Calculated properties

According to rVV10, monoclinic silver(I) carbonate has a theoretical widest gap in the density of states around E_F of 0.479 eV and a theoretical energy separation between the highest filled and lowest empty states of 0.479 eV. In the lab, it shows a band gap of 2.36 eV (monoclinic, powder, UV-vis diffuse reflectance).

At the HSE06+D3(BJ) level, a neutral Ga-on-Se antisite defect (site 4 of 7) in In5Ga3TeSe7 in Pm (32 atoms per supercell) shows a theoretical widest gap in the density of states around E_F of 0.450 eV and a theoretical energy separation between the highest filled and lowest empty states of 0.000 eV.

According to PBEsol, K2NiF4-type Ca2SiO4 in I4/mmm has a theoretical widest gap in the density of states around E_F of 4.293 eV and a theoretical energy separation between the highest filled and lowest empty states of 4.293 eV.

At the HSE06 level, Sr3V2AsO7 in Cm (pair in the middle configuration) shows a theoretical widest gap in the density of states around E_F of 0.635 eV, a theoretical energy separation between the highest filled and lowest empty states of 0.000 eV, a net magnetic moment of the simulation cell (spin only) of 2 Bohr magnetons and a maximum site-projected spin moment of 0.511 Bohr magnetons.

According to HSE06, Ge-site As in thortveitite-type scandium digermanate (sublattice concentration 1/8) has a theoretical widest gap in the density of states around E_F of 3.336 eV, a theoretical energy separation between the highest filled and lowest empty states of 1.588 eV, a net magnetic moment of the simulation cell (spin only) of 1 Bohr magnetons and a maximum site-projected spin moment of 0.217 Bohr magnetons.

According to HSE06, Se substituting for As in InGa5P4As2 in C222 (1 in 4) has a theoretical widest gap in the density of states around E_F of 1.621 eV and a theoretical energy separation between the highest filled and lowest empty states of 0.000 eV.

At the r²SCAN+rVV10 level, NaCrSe2 in P-3m1 shows a theoretical widest gap in the density of states around E_F of 1.063 eV and a theoretical energy separation between the highest filled and lowest empty states of 1.063 eV.

At the HSE06 level, Cd3HgZn2Se6 in Cm shows a theoretical widest gap in the density of states around E_F of 1.337 eV and a theoretical energy separation between the highest filled and lowest empty states of 1.337 eV.

According to SCAN0, Mg3Cd5S6Se2 in Cm has a theoretical widest gap in the density of states around E_F of 3.377 eV and a theoretical energy separation between the highest filled and lowest empty states of 3.377 eV.

According to HSE06, monoclinic gallium sesquisulfide has a theoretical widest gap in the density of states around E_F of 2.992 eV and a theoretical energy separation between the highest filled and lowest empty states of 2.992 eV. When it is measured, the optical gap is 3.44 eV (α, monoclinic).

According to r2SCAN, monoclinic lanthanum orthoniobate has a theoretical widest gap in the density of states around E_F of 4.591 eV and a theoretical energy separation between the highest filled and lowest empty states of 4.591 eV. Measurements on it find a band gap of 4.35 eV (monoclinic fergusonite, powder, UV-vis diffuse reflectance).

According to HSEsol, stannite Cu2HgGeS4 in I-42m has a theoretical widest gap in the density of states around E_F of 1.035 eV and a theoretical energy separation between the highest filled and lowest empty states of 1.035 eV. As measured, Cu2HgGeS4 (high-temperature orthorhombic, Pmn21) has a band gap of 1.6 eV.

At the PBEsol level, Ta-site Te in ferroelectric lithium metatantalate (with 25% tellurium) shows a theoretical widest gap in the density of states around E_F of 1.980 eV and a theoretical energy separation between the highest filled and lowest empty states of 0.000 eV. When undoped LiTaO3 (R3c) is measured, the band gap is 4.6 eV.

At the HSE06 level, monoclinic strontium metaniobate shows a theoretical widest gap in the density of states around E_F of 4.581 eV and a theoretical energy separation between the highest filled and lowest empty states of 4.581 eV. Measurements on it find a band gap of 4.18 eV (powder, UV-vis diffuse reflectance absorption edge).

At the PBEsol+SOC level, boron nitride (BN) in P-6m2 shows a theoretical widest gap in the density of states around E_F of 4.255 eV and a theoretical energy separation between the highest filled and lowest empty states of 4.255 eV. Experiment gives it an optical gap of 6.04 eV (deep-UV cryogenic micro-photoluminescence of the exciton).

At the HSE06+D3(BJ) level, a neutral S vacancy in WSSe in Pnma (24-atom cell) shows a theoretical widest gap in the density of states around E_F of 0.945 eV and a theoretical energy separation between the highest filled and lowest empty states of 0.945 eV. Measurements on WSSe (P3m1) find an optical gap of 1.9 eV (film, 1 layer, 0 K, photoluminescence).

According to HSE06, S-site Bi (site 1 of 2) in Cu2CdSiS3Te in Cm (sublattice concentration 1/12) has a theoretical widest gap in the density of states around E_F of 0.527 eV, a theoretical energy separation between the highest filled and lowest empty states of 0.527 eV, a net magnetic moment of the simulation cell (spin only) of 1 Bohr magnetons and a maximum site-projected spin moment of 0.223 Bohr magnetons.

According to DD-RSH-CAM, Re substituting for V in CaV2O6 in C2/m (16.7% Re) (remark: doubtful) has a theoretical widest gap in the density of states around E_F of 3.698 eV and a net magnetic moment of the simulation cell (spin only) of 2 Bohr magnetons.

According to HSE06, a neutral Cl vacancy in K3InCl6 in R-3 (30 atoms per supercell) has a theoretical widest gap in the density of states around E_F of 2.781 eV, a theoretical energy separation between the highest filled and lowest empty states of 1.223 eV, a net magnetic moment of the simulation cell (spin only) of 1 Bohr magnetons and a maximum site-projected spin moment of 0.304 Bohr magnetons.

According to HSE06, Se substituting for S in AgZn2InS4 in I-42m (1 in 16) has a theoretical widest gap in the density of states around E_F of 2.105 eV and a theoretical energy separation between the highest filled and lowest empty states of 2.105 eV. In the lab, undoped Ag0.5In0.5ZnS2 (alloy) shows an optical gap of 1.95 eV (solid solution of ZnS and AgInS2).

According to r2SCAN, Ti-site Sn in orthorhombic barium titanium oxide (sublattice concentration 1/8) has a theoretical widest gap in the density of states around E_F of 2.811 eV and a theoretical energy separation between the highest filled and lowest empty states of 2.811 eV. Experiment gives undoped BaTiO3 (perovskite, P4mm) a band gap of 3.3 eV (approximate).

At the HSE06+D3(BJ) level, Se-site Te in Ag2Bi2O2SSe in P4mm (sublattice concentration 1/4) shows a theoretical widest gap in the density of states around E_F of 1.158 eV and a theoretical energy separation between the highest filled and lowest empty states of 1.158 eV.

At the SCAN+rVV10 level, a neutral Ba vacancy (site 2 of 2) in Ba3HfTi2O9 in P-3m1 (30 atoms per supercell) shows a theoretical widest gap in the density of states around E_F of 2.561 eV and a theoretical energy separation between the highest filled and lowest empty states of 0.000 eV.

According to revPBE0, Cd-site W in cadmium indium oxide (CdIn2O4) in I41/amd (sublattice concentration 1/4) (remark: doubtful: the moment doesn't fit the electron count, so bands are partly filled on this k-mesh) has a theoretical widest gap in the density of states around E_F of 2.000 eV, a theoretical energy separation between the highest filled and lowest empty states of 0.000 eV, a net magnetic moment of the simulation cell (spin only) of 2.25 Bohr magnetons and a maximum site-projected spin moment of 1.056 Bohr magnetons.

According to WC, Br-site Se (next to 2 Ca) in Rb2CaBr4 in C2/m (sublattice concentration 1/20) has a theoretical widest gap in the density of states around E_F of 3.092 eV and a theoretical energy separation between the highest filled and lowest empty states of 0.580 eV.

According to HSE06, Li-site Zn in LiCdPSe4 in I-4 (sublattice concentration 1/5) has a theoretical widest gap in the density of states around E_F of 2.537 eV and a theoretical energy separation between the highest filled and lowest empty states of 0.000 eV.

According to HSE06+D3(BJ), Se-site Te in Hf2PtS5Se in P3m1 (sublattice concentration 1/4) has a theoretical widest gap in the density of states around E_F of 0.726 eV and a theoretical energy separation between the highest filled and lowest empty states of 0.726 eV.

According to PBEsol, Au3VSe4 in P-43m has a theoretical widest gap in the density of states around E_F of 0.504 eV and a theoretical energy separation between the highest filled and lowest empty states of 0.504 eV.

According to PBEsol, Mn-site Al in Mn2VPO7 in Cm (sublattice concentration 1/8) (remark: doubtful: the cell isn't fully relaxed) has a theoretical widest gap in the density of states around E_F of 0.444 eV and a theoretical energy separation between the highest filled and lowest empty states of 0.036 eV.

According to HSE06, Cl-site Br (site 1 of 2) in Fr2TaSCl5 in I4mm (sublattice concentration 1/20) has a theoretical widest gap in the density of states around E_F of 3.470 eV and a theoretical energy separation between the highest filled and lowest empty states of 3.470 eV.

According to DD-RSH-CAM, neutral interstitial Br in KAs4O6Br in P6/mmm (36 atoms per supercell) (remark: doubtful) has a theoretical widest gap in the density of states around E_F of 3.225 eV.

According to HSE06, Ge substituting for Sb (site 2 of 4) in GaAl2PSb2 in P1 (1 in 8) has a theoretical widest gap in the density of states around E_F of 0.648 eV and a theoretical energy separation between the highest filled and lowest empty states of 0.000 eV.